formula	space group	system	lab value	theory	remark	result
AsTe	P63/mmc	started as NiAs type	-	PET-OMAD-S (machine-learned potential)	-	relative energy (rocksalt phase = 0) 119.2 meV atom⁻¹
LiAlO2	P41212	-0.5% biaxial strain in the (001) plane	unstrained LiAlO2 (P41212): volume 10.52 Å³/atom (diffraction)	PET-OMAD-S (machine-learned potential)	-	volume per atom 10 Å³ per atom
magnesium phosphide	P-3m1	-	-	PET-OMat-S+D3(BJ) (machine-learned potential)	-	second-order elastic constant C44 37.51 GPa; Poisson's ratio ν_H in the Hill approximation 0.289; aggregate compressional wave velocity V_P 6.864 km s⁻¹; v_t (polycrystal) 3.741 km s⁻¹; Debye temperature Θ_D from the average sound velocity 467.8 K
ordered Mg0.75Zn0.25O	Pm-3m	-0.5% uniaxial strain along [110]	-	DFT-PBE	-	lowest zone-centre optic mode frequency (negative when imaginary) 176.6 cm⁻¹; mean clamped-ion dielectric constant 3.719; mean long-wavelength refractive index 1.928
D03 Fe3Ge	-	-	saturation moment per atom 1.323 μB (saturation magnetisation)	RPBE	-	net magnetization 1.5 μB per atom
barium cadmium tantalate	P-3m1	-	-	DFT-HSE06	-	calculated E_gap 4.9 eV
CoAuGe2	Pmn21	-1.5% uniaxial strain along [100]	-	DFT-PBE	-	volume per atom 16 Å³ per atom
RbLuSe2	R-3m	+3% uniaxial strain along [0001]	-	DFT-PBE	without LO-TO splitting	ω_max(Γ) 169 cm⁻¹
In2GaP3	I-4m2	-	-	r2SCAN0	-	calculated smallest valence-to-conduction band gap at the same k-point 2.307 eV
vanadium diselenide	-	atomically thin sheet	-	DFT (LDA)	-	N(E) within ~0.2 eV of E_F 0.787 states/eV per atom; largest local magnetic moment (spin contribution) 0.001 Bohr magnetons
carbon	Fd-3m	-2% uniaxial strain along [001]	unstrained C (diamond, Fd-3m): highest zone-centre phonon 1331 cm⁻¹ (Raman)	non-SCC DFTB (tight binding)	without LO-TO splitting	ω_max(Γ) 1409 cm⁻¹
zinc telluride	-	-	band gap 2.25 eV (sphalerite, at Γ)	DFT-HSE06	-	calculated smallest valence-to-conduction band gap at the same k-point 1.995 eV
Zn4S3Te	Cm	at 6 GPa	-	MACE-MPA-0 (machine-learned potential)	-	volume per atom 21 Å³ per atom
Li4CaSe2I2	P4/mmm	-	-	PBE+D3	-	second-order elastic constant C13 19.33 GPa; second-order elastic constant C33 36.66 GPa; second-order elastic constant C44 11.92 GPa; Poisson's ratio ν_H in the Hill approximation 0.303; aggregate compressional wave velocity V_P 3.524 km s⁻¹; v_t (polycrystal) 1.872 km s⁻¹
zinc blende ZnS	F-43m	+1.6% uniaxial strain along [111]	unstrained ZnS (F-43m): volume 19.78 Å³/atom (diffraction)	DFT-PBEsol	-	volume per atom 19 Å³ per atom
ZrNb5N6	R32	-	-	optB88-vdW	doubtful: the average over energy may be far from the value at the Fermi level itself, and can even change the other way	N(E) within ~0.4 eV of E_F 0.287 states/eV per atom